DFT results

According to DFT-r2SCAN, CuCNS (P63mc) has a calculated minimum direct band gap of 2.705 eV. Experimentally, CuCNS (rhombohedral beta-CuCNS, R3m) has a smallest direct gap of 3.84 eV (film, UV-vis absorption).

At the r2SCAN+rVV10 level, tetragonal AlBP2 (P-4m2, no. 115) shows a calculated minimum direct band gap of 1.002 eV.

According to PBE0@PBE, hexagonal SrO (P63/mmc, no. 194) (initial structure: wurtzite) has a calculated minimum direct band gap of 4.908 eV. Experimentally, SrO (NaCl type, Fm-3m) has a smallest direct gap of 5.79 eV (single crystal, 2 K, direct gap at X point).

According to HSE06@PBE, trigonal W2MoTe6 (P3m1, no. 156) has a calculated minimum direct band gap of 1.358 eV.

According to DFT-r2SCAN, rhombohedral MgInAlO4 (R3m, no. 160) has a calculated minimum direct band gap of 3.521 eV.

According to GW (G0W0@PBE), monoclinic ordered Hf0.5Zr0.5O2 (Pc, no. 7) ((100) plane strained biaxially by +2%) has a calculated minimum direct band gap of 5.474 eV.

According to HSE06@PBE, monoclinic Zn3S2Se (Cc, no. 9) has a calculated minimum direct band gap of 3.211 eV.

According to LAK, LaCo3B4O12 (R32) (+2% biaxial strain in the (0001) plane) has a calculated minimum direct band gap of 1.968 eV.

According to DFT-r2SCAN, rhombohedral ordered Mg0.5Zn0.5O (R-3m, no. 166) (under uniaxial strain of +3% in the [11-20] direction, other dimensions fixed) has a calculated minimum direct band gap of 2.774 eV. In the lab, Mg0.5Zn0.5O (alloy, P63mc) shows a band gap of 4.5 eV (film).

According to HSE06@PBE, rhombohedral WS2 (external pressure of 0.5 GPa) has a calculated minimum direct band gap of 2.418 eV. Experiment gives WS2 (3R, R3m) at ambient pressure a smallest direct gap of 2.06 eV (77 K, A exciton transition energy, exciton binding not added).

At the GW (G0W0@PBE) level, tetragonal SnCO4 (I-4, no. 82) ((001) plane strained biaxially by -2.4%) shows a calculated minimum direct band gap of 5.272 eV.

At the PBE0 level, delafossite CuAlO2 (R-3m, no. 166) shows a calculated minimum direct band gap of 4.751 eV.

According to rSCAN, tetragonal Ge2SnTiO6 (P4/mmm, no. 123) has a calculated minimum direct band gap of 2.305 eV.

According to HSEsol, orthorhombic Ba3Ti2SnO9 (Amm2, no. 38) has a calculated minimum direct band gap of 3.833 eV.

At the DFT-PBEsol level, AgCd2AlS4 (Pmn21) (+1% biaxial strain in the (001) plane) shows a calculated minimum direct band gap of 1.412 eV.

According to r2SCAN+D3(BJ), trigonal ordered MgS0.5Se0.5 (P3m1, no. 156) (external pressure of 4 GPa) has a calculated minimum direct band gap of 3.916 eV.

According to GW (G0W0@PBE), monoclinic InCu7O4 (C2/m, no. 12) has a calculated minimum direct band gap of 0.743 eV.

According to GW (G0W0@PBE), cubic Cu2O (Pn-3m, no. 224) (under uniaxial strain of +3% in the [111] direction, other dimensions fixed) has a calculated minimum direct band gap of 1.141 eV. When unstrained Cu2O (Pn-3m) is measured, the band gap is 2.2 eV (0 K).

At the HSE06@PBE level, CuPt-ordered In0.5Al0.5P (R3m, no. 160) shows a calculated minimum direct band gap of 2.162 eV. Experimentally, In0.5Al0.5P (zincblende random alloy, F-43m) has a smallest direct gap of 2.6 eV (film, low-temperature optical absorption).

According to DFT-HSE06, monoclinic SnPbO2 (Cm, no. 8) has a calculated minimum direct band gap of 2.305 eV.

According to HSE06@PBE, BaSrZr2O6 (P4/mmm) (-1.6% biaxial strain in the (110) plane) has a calculated minimum direct band gap of 5.299 eV.

According to MS2, Na3LiCl4 (P-43m) has a calculated minimum direct band gap of 5.666 eV.

At the DFT-HSE06 level, tetragonal Sr3Zr2SnO9 (P4/mmm, no. 123) shows a calculated minimum direct band gap of 4.961 eV.

At the HSE06@PBE level, orthorhombic HfSnO4 (Pmmn, no. 59) (external pressure of 8 GPa) shows a calculated minimum direct band gap of 3.839 eV.